perovskite europium manganite by optB86b-vdW -> volume 11.1 Å³/atom [experiment: volume = 11.67 Å³/atom (diffraction)]
strontium tetraborate (Pmn21, no. 31) by BEEF-vdW -> volume 8.7 Å³/atom [experiment: volume = 8.37 Å³/atom (diffraction)]